| Compound | Symmetry | System | Method | Remark | Result | experiment |
|---|---|---|---|---|---|---|
| Ag1 Au2 Zn1(11-20) slab | R-3m | 13.1 Å thick film | PBEsol | - | density of states within about 0.2 eV of the Fermi level 0.272 states/eV per atom | - |
| ordered Ge0.25Si0.75(001) slab | Pmmn | 5.5 Å layer with hydrogen surface passivation | LDA | - | electron affinity 3.29 eV | - |
| Ag2 O4 Si1 Zn1 | Pc | - | HSE06 | - | lattice constant a 5.469 Å; lattice constant b 5.533 Å; lattice constant c 8.818 Å | a = 5.42 Å (powder X-ray diffraction, on the paper's own axes) |
| Hf3Sn2S7Se3 | P3m1 | As substituting for Se (site 3 of 3), 1 in 9 | B3PW91 | doubtful: the k-mesh, or the interpolation on it, may be too coarse | net spin moment of the cell 0.000 μB; largest spin moment on one atom 0.000 μB | - |
| Cu3 Mo3 Pt2 | P-4m2 | neutral Mo-on-Cu antisite defect (next to 4 Cu, 4 Mo and 4 Pt), supercell of 32 atoms | r²SCAN | - | mean outward shift of the defect site's first shell of neighbours 0.018 Å; largest shift of a host atom 0.059 Å | - |
| In3 Se4 | R-3m | Be dopant on an In site (3-fold site), substitution level 1/12 | r2SCAN+D4 | doubtful | substitution energy -0.14 eV | - |
| CaZn2 | P63/mmc | - | r²SCAN | - | density of states within about 0.4 eV of the Fermi level 0.421 states/eV per atom | - |
| Au2 Ba1 Ga2 | I4/mmm | - | PET-OMat-S (machine-learned potential) | - | lowest optical phonon at the zone centre (negative if imaginary) 53.22 cm⁻¹ | - |
| Mg5 Sr1 | P6/mmm | - | LDA | - | density of states within about 0.4 eV of the Fermi level 0.607 states/eV per atom | - |
| Cl6 Cu2 Sn1 | R3 | nanosheet, 1L | LDA | - | electron affinity 5.31 eV | - |
| LaAgW2O8 (silver lanthanum double tungstate) | I-4 | - | r²SCAN | - | calculated band gap 3.24 eV | - |
| Al1 Cu1 Hf1 Ir1(110) slab | F-43m | 11.0 Å thick film | HSE06 | - | work function 4.14 eV | - |
| Ag1 W6(10-10) slab | R-3 | 10.3 Å thick film | HISS | - | work function 4.87 eV | - |
| Ag1 Pd3 S4 | P42/m | B dopant on a S site, substitution level 1/16 | PBEsol | - | substitution energy 2.43 eV | - |
| Au1 S4 V2 | Imm2 | - | vdW-DF3-opt1 | - | density of states within about 0.4 eV of the Fermi level 0.609 states/eV per atom | - |
| Ag4 Cu1(101) slab | P4/mmm | 8.4 Å thick film | r²SCAN | - | work function 4.24 eV | - |
| WC-type molybdenum mononitride | P-6m2 | Sc dopant on a Mo site, 25% Sc doping | HSE06 | - | density of states within about 0.4 eV of the Fermi level 0.191 states/eV per atom | - |
| Cu3 S4 Sb1 | Pmn21 | In dopant on a Cu site (site 2 of 2), substitution level 1/12 | HSE06 | - | substitution energy 0.10 eV | - |
| Cu2 In1 Ir1 Sc4(11-20) slab | R-3m | 4.6 Å thick film | HSE06 | - | density of states within about 0.2 eV of the Fermi level 0.578 states/eV per atom | - |
| Ag2Cu5 | R-3m | (11-20) surface, 6.7 Å film | r²SCAN | doubtful | density of states within about 0.2 eV of the Fermi level 0.320 states/eV per atom | - |
| Co1 Sn4(010) slab | Ccce | 17.2 Å thick film | PET-OMat-S (machine-learned potential) | - | surface energy 0.45 J/m² | - |
| As2 Mg2 Y1 | P-3m1 | - | LDA | doubtful: it includes the strain energy of another functional's geometry | formation energy -0.91 eV per atom | - |
| Cu8Al | - | (100) film, about 8 Å thick ({110} on the underlying cubic axes), with Ni for the outermost Cu | r²SCAN | - | work function 4.52 eV | - |
| Bi2 Ge2 Se5 | P-3m1 | - | HSE06 | - | calculated smallest direct gap 0.803 eV | - |
| Ca1 Rh9 Y2 | C2/m | - | HISS | - | density of states within about 0.4 eV of the Fermi level 0.557 states/eV per atom | - |
| Hf2 O8 Si1 Ti1 | I-4m2 | Al dopant on a Si site, substitution level 1/4 | r2SCAN+D3(BJ)-ATM | - | net spin moment of the cell 0.998 μB; largest spin moment on one atom 0.144 μB | - |
| Co1 Cu2 Ni1(11-20) slab | R-3m | 7.4 Å thick film | HISS | doubtful: the cells may be in different spin or electronic states, so their differences needn't come from the stated change | density of states within about 0.2 eV of the Fermi level 0.267 states/eV per atom; spin polarisation near the Fermi level -1.41 %; largest spin moment on one atom 2.017 μB | - |
| In1 Pd1 Zr6(100) slab | I4/mmm | 11.0 Å thick film | r²SCAN | - | mean distance to the nearest neighbour 2.959 Å; distance between the film's outermost nuclei 9.417 Å; shortest distance between two atoms 2.833 Å | - |
| Hf6MnSn2 | P-62m | neutral Hf vacancy (13-fold site), 27-atom cell | HSE12s | - | density of states within about 0.4 eV of the Fermi level 0.617 states/eV per atom | - |
| As1 Ga6 N2 P3 | P3m1 | neutral vacant As site, pure-element reservoirs, 48-atom supercell | PBEsol | doubtful | formation energy 1.97 eV | - |
| Ca1 Ge4 O10 Sr1 | P1 | - | evGW0@r2SCAN | - | onset of strong absorption (10 per μm) 6.280 eV; reflectance at 589 nm 8.741 %; refractive index at 589 nm 1.839; extinction coefficient at 589 nm 0.000; refractive index at 193 nm 2.169; extinction coefficient at 193 nm 0.176 | - |
| TeSeO4 | Ima2 | - | PBEsol | - | mean electron effective mass 0.46 electron masses | - |